Computed values

HSE06 gives SnHgAg$_2$Se$_2$S$_2$ (C2, no. 5) an enthalpy of formation of -0.33 eV per atom.

r2SCAN gives Zn$_9$Cu$_2$Nd (I4$_1$/amd, no. 141) an enthalpy of formation of -0.29 eV per atom.

r²SCAN+rVV10 predicts that BiMnO3 (C2/c) has an enthalpy of formation of -1.75 eV per atom.

r2SCAN predicts that ScH (Fm-3m) has an enthalpy of formation of -0.36 eV per atom.

r2SCAN predicts that Ta$_2$Y$_5$O$_{12}$ (C2/m, no. 12) has an enthalpy of formation of -3.63 eV per atom.

r²SCAN+rVV10 gives Sn$_3$Pt$_2$ (P6$_3$/mmc, no. 194) an enthalpy of formation of -0.53 eV per atom.

r2SCAN predicts that WTi$_2$O$_6$ (P2$_1$/c, no. 14) has an enthalpy of formation of -2.90 eV per atom.

r2SCAN gives gamma′-Co$_3$Ta an enthalpy of formation of -0.07 eV per atom.

r2SCAN gives niobium(IV) fluoride (I4/mmm, no. 139) an enthalpy of formation of -3.23 eV per atom.

r2SCAN predicts that InPt$_2$Se$_3$ (P$\bar{3}$m1, no. 164) has an enthalpy of formation of -0.52 eV per atom.

r²SCAN+rVV10 gives PbSc2Se4 (Pnma) an enthalpy of formation of -1.59 eV per atom.

r2SCAN gives VZn$_2$O$_4$ (Imma, no. 74) an enthalpy of formation of -2.04 eV per atom.

PBE0 predicts that PdMg$_{16}$Sr$_7$O$_{24}$ (Fmm2, no. 42) has an enthalpy of formation of -2.61 eV per atom.

r2SCAN predicts that marcasite-type nickel diantimonide has an enthalpy of formation of -0.19 eV per atom. Experiment gives NiSb2 (Pnnm) a formation enthalpy of -74.1 kJ/mol (ε).

r2SCAN gives BiLaO$_3$ (R3c, no. 161) an enthalpy of formation of -2.45 eV per atom.

HSE06+D3 predicts that W$_2$Ba$_2$N$_5$ (C2/m, no. 12) has an enthalpy of formation of -0.79 eV per atom.

r2SCAN gives Sn$_8$Fe$_7$MnCu$_{16}$Se$_{32}$ (I$\bar{4}$2m, no. 121) an enthalpy of formation of -0.38 eV per atom.

r2SCAN predicts that ZnLa$_2$O$_4$ (P4$_2$/ncm, no. 138) has an enthalpy of formation of -3.04 eV per atom.

r²SCAN+rVV10 gives SnZnLi$_2$S$_4$ (Pc, no. 7) an enthalpy of formation of -1.05 eV per atom.

r²SCAN+rVV10 predicts that Ca8Tm4CuGa4Se20 (P1) (no spin) has an enthalpy of formation of -1.71 eV per atom.

r2SCAN gives AlSr$_2$O$_3$Br (P2$_1$/c, no. 14) an enthalpy of formation of -3.04 eV per atom.

r2SCAN predicts that Ta$_5$Si$_3$O (P6$_3$/mcm, no. 193) has an enthalpy of formation of -0.83 eV per atom.

r2SCAN gives disodium peroxide (P$\bar{6}$2m, no. 189) an enthalpy of formation of -1.20 eV per atom. In experiments on Na2O2 (P-62m), the formation enthalpy is -513.2 kJ/mol (hexagonal, 298 K).

r2SCAN gives cubic Laves phase Ir$_2$Gd an enthalpy of formation of -0.83 eV per atom. Experimentally, it has a formation enthalpy of -210 kJ/mol (powder, direct synthesis calorimetry).